Computed values

Task: estimate the MACE-MPA-0 (machine-learned potential) result for KLaHfSnO6 (P4mm, No. 99) (+3.6% (001) biaxial strain).
Answer: mean atomic volume 14.6 A^3/atom

Task: estimate the DFT-PBE result for NdS (neodymium monosulfide) (Fm-3m, No. 225) (-1% (001) biaxial strain).
Answer: mean atomic volume 23.7 A^3/atom
As measured, unstrained NdS (Fm-3m) has a volume of 23.16 Å³/atom (diffraction).

Q: What does DFT-PBEsol give for Na2GeS3 (Cmc21)?
A: The mean atomic volume is 24.8 A^3/atom.

Q: What does r2SCAN+D3(BJ) give for GaAl3P2Sb2 (P-4m2, No. 115)?
A: The mean atomic volume is 24.2 A^3/atom.

Task: estimate the DFT-PBE result for Dy4FeZn4Ge6 (Cmc2_1, No. 36).
Answer: mean atomic volume 19.9 A^3/atom

Q: What does CHGNet 0.3.0 (machine-learned potential) give for Ce2YScO6 (P3m1, No. 156)?
A: The mean atomic volume is 14.0 A^3/atom.

Q: What does DFT-r2SCAN give for Cu6ZnBi (Pmm2, No. 25) (+1% (010) biaxial strain)?
A: The mean atomic volume is 14.0 A^3/atom.

Task: estimate the revPBE result for YZr3 (Pm-3m, No. 221).
Answer: mean atomic volume 25.5 A^3/atom

Task: estimate the MACE-MPA-0 (machine-learned potential) result for Th2PO2I (P4mm).
Answer: mean atomic volume 21.9 A^3/atom

Q: What does DFT-PBE give for β-elemental tin (-0.8% [110] uniaxial strain)?
A: The mean atomic volume is 28.3 A^3/atom.
Experiment gives unstrained Sn (I41/amd) a volume of 27.06 Å³/atom (298 K, diffraction).

Task: estimate the r2SCAN+rVV10 result for Re2WMoTe8 (Pm, No. 6) (under an applied pressure of 6 GPa).
Answer: mean atomic volume 23.2 A^3/atom

Q: What does DFT-PBE give for CsCl-type ZrRu?
A: The mean atomic volume is 17.6 A^3/atom.
Measurements on it find a volume of 17.16 Å³/atom (diffraction).

Q: What does DFT-PBEsol give for CaSrZr2O6 (P4/mmm, No. 123)?
A: The mean atomic volume is 13.9 A^3/atom.

Task: estimate the DFT (LDA) result for BN (Fmm2) (at 1 GPa).
Answer: mean atomic volume 8.5 A^3/atom
When BN (F-43m) at ambient pressure is measured, the volume is 5.91 Å³/atom (diffraction).

Task: estimate the PET-MAD-S 1.6+D3(BJ) (machine-learned potential) result for α-cristobalite silicon dioxide (+1.2% (001) biaxial strain).
Answer: mean atomic volume 14.1 A^3/atom
Experimentally, unstrained SiO2 (P41212) has a volume of 14.27 Å³/atom (diffraction).

Task: estimate the DFT-r2SCAN result for CuAu-ordered Ga0.5Al0.5N (-2% [001] uniaxial strain).
Answer: mean atomic volume 10.8 A^3/atom

Q: What does AM05 give for rock-salt tin(II) selenide?
A: The mean atomic volume is 26.4 A^3/atom.
When it is measured, the volume is 27.27 Å³/atom (diffraction).

Q: What does DFT (LDA) give for rutile TiO2 (P42/mnm)?
A: The mean atomic volume is 10.1 A^3/atom.
Experimentally, it has a volume of 10.40 Å³/atom (diffraction).

Q: What does DFT (LDA) give for MnSnBi (Fmmm, No. 69)?
A: The mean atomic volume is 21.0 A^3/atom.

Task: estimate the DFT-PBEsol result for PbZnSeTe (R3m, No. 160).
Answer: mean atomic volume 25.4 A^3/atom

Q: What does DFT-PBEsol give for SnGeSi4 (Cm, No. 8) (+2.4% [100] uniaxial strain)?
A: The mean atomic volume is 24.7 A^3/atom.

Task: estimate the MACE-MPA-0 (machine-learned potential) result for NaO (P-62m).
Answer: mean atomic volume 13.3 A^3/atom
In the lab, it shows a volume of 12.40 Å³/atom (diffraction).

Task: estimate the RPBE result for BaAl4 (I4/mmm, No. 139) (+1.5% (001) biaxial strain).
Answer: mean atomic volume 24.5 A^3/atom

Q: What does PET-MAD-S 1.6 (machine-learned potential) give for In4PAs2Sb (Pm, No. 6)?
A: The mean atomic volume is 29.2 A^3/atom.